First-principles data

Ba3S2Te [P-3m1] by DFT-r2SCAN -> mean atomic volume 36.5 Å3/atom
TiSi3C4 [R3m] by OFR2 -> mean atomic volume 11.1 Å3/atom
BaLu2Se4 [Fd-3m] by MS0 -> mean atomic volume 32.5 Å3/atom; vs measured: BaLu2Se4 (Pnma): volume = 27.54 Å³/atom (293 K, diffraction)
Cd3MgS2Se2 [P3m1] by DFT-PBEsol -> mean atomic volume 25.9 Å3/atom